{"formula": "ZrHfSi2(010)", "sg": "P21/m", "case": "thickness t = 5.7 Å", "xc": "PBE", "workfunction [eV]": 3.77}
{"formula": "manganese antimonide (MnSb)", "sg": "P63/mmc", "case": "(10-10) surface, thickness t = 13.8 Å", "xc": "PBEsol", "workfunction [eV]": 4.62}
{"formula": "NiCoGeSi(010)", "sg": "Pmc21", "case": "thickness t = 5.9 Å", "xc": "PBEsol", "workfunction [eV]": 4.36}
{"formula": "HfVSi4", "sg": "Amm2", "case": "(010) surface, 8.9 Å film", "xc": "vdW-DF-C09", "workfunction [eV]": 4.32}
{"formula": "NiPdGeSi(100)", "sg": "Pmn21", "case": "thickness t = 5.2 Å", "xc": "r2SCAN", "workfunction [eV]": 4.53}
{"formula": "Ru2PSb(100)", "sg": "Pmn21", "case": "thickness t = 4.7 Å", "xc": "r2SCAN", "workfunction [eV]": 4.68}
{"formula": "Al3Li(100)", "sg": "I4/mmm", "case": "thickness t = 6.1 Å", "xc": "PW91", "workfunction [eV]": 4.11}
{"formula": "TiZrC2(010)", "sg": "Pmmn", "case": "thickness t = 9.0 Å", "xc": "PBE", "workfunction [eV]": 4.08}
{"formula": "Ti2Hf2CN3(11-20)", "sg": "R-3m", "case": "thickness t = 6.3 Å", "xc": "optB88-vdW", "workfunction [eV]": 3.73}
{"formula": "monoclinic NiP2", "sg": "C2/c", "case": "(001) surface, 12.1 Å film", "xc": "PBEsol", "workfunction [eV]": 5.10}
{"formula": "Ba4HgCdSn2", "sg": "R-3m", "case": "(10-10) surface, 5.2 Å film", "xc": "HSE06+D3(BJ)-ATM", "workfunction [eV]": 2.34}
{"formula": "platinum digermanide (PtGe2)", "sg": "Pnnm", "case": "(010) surface, thickness t = 15.5 Å", "xc": "LDA", "workfunction [eV]": 4.82}
{"formula": "ZrHf2Se5Te", "sg": "Cm", "case": "2D sheet, 1-layer-thick film", "xc": "LDA", "remark": "doubtful", "workfunction [eV]": 5.25}
{"formula": "CrTiC2(11-20)", "sg": "R-3m", "case": "thickness t = 8.8 Å", "xc": "BLYP", "workfunction [eV]": 4.17}
{"formula": "FeCo2", "sg": "P-3m1", "case": "(0001) surface, 6.2 Å film", "xc": "PBEsol", "workfunction [eV]": 4.81}
{"formula": "gold(I) bromide (AuBr)", "case": "S_{Br} in a sheet, substitution level 1/18", "xc": "PBEsol", "workfunction [eV]": 5.14}
{"formula": "Au3Li", "case": "(111)-cut slab, ~9 Å thick, outermost Au replaced by Al", "xc": "PBEsol", "workfunction [eV]": 4.14}
{"formula": "niobium (Nb)", "case": "(110) surface, thickness t = 7.0 Å", "xc": "PBEsol", "workfunction [eV]": 4.67, "measured": "work function = 4.63 eV ((110) face)"}
{"formula": "ScTe2Sb3Se", "sg": "R3m", "case": "(11-20) surface, 10.4 Å film", "xc": "PBE", "workfunction [eV]": 4.13}
{"formula": "PdCo(001)", "sg": "C2/m", "case": "thickness t = 4.4 Å", "xc": "PBEsol", "workfunction [eV]": 5.04}
{"formula": "PtSn4", "sg": "Ccce", "case": "(110) surface, 11.2 Å film", "xc": "LDA", "workfunction [eV]": 4.38, "measured": "PtSn4 (orthorhombic PtSn4, Ccce): work function = 4.7 eV (film, (010) face, photoemission secondary electron cut-off)"}
{"formula": "titanium nitride (TiN)", "case": "(001) surface, thickness t = 8.4 Å", "xc": "vdW-DF", "workfunction [eV]": 2.68, "measured": "TiN (Fm-3m): work function = 3.74 eV (approximate value)"}
{"formula": "HfTaN2", "sg": "P-6m2", "case": "(11-20) surface, 9.1 Å film", "xc": "PBE", "workfunction [eV]": 4.09}
{"formula": "SnCuAg2(010)", "sg": "P21/m", "case": "thickness t = 9.3 Å", "xc": "r2SCAN", "workfunction [eV]": 4.52}
{"formula": "Pt2GeSi(100)", "sg": "Pmma", "case": "thickness t = 9.8 Å", "xc": "LDA", "workfunction [eV]": 5.09}
{"formula": "PdTa2S3TeSe2", "case": "sheet", "xc": "PBEsol", "remark": "doubtful", "workfunction [eV]": 5.41}
{"formula": "Zn2SrSi2(010)", "sg": "Imm2", "case": "thickness t = 8.9 Å", "xc": "LDA", "workfunction [eV]": 3.75}
{"formula": "NbTaSb2(010)", "sg": "Imm2", "case": "thickness t = 9.3 Å", "xc": "LAK", "workfunction [eV]": 4.61}
{"formula": "SnCu2Ag(010)", "sg": "P21/m", "case": "thickness t = 8.9 Å", "xc": "revPBE", "workfunction [eV]": 4.21}
{"formula": "HgSr", "case": "(110)-cut slab, ~8 Å thick, outermost Sr replaced by Lu", "xc": "PBE+D3(BJ)", "workfunction [eV]": 3.36}
{"formula": "BiAgPCl", "sg": "R3m", "case": "2D sheet, 3-layer", "xc": "r2SCAN+D4", "remark": "doubtful", "workfunction [eV]": 3.51}
{"formula": "cobalt chloride (CoCl2)", "sg": "P-3m1", "case": "2D sheet, 3-layer", "xc": "LDA", "workfunction [eV]": 6.23}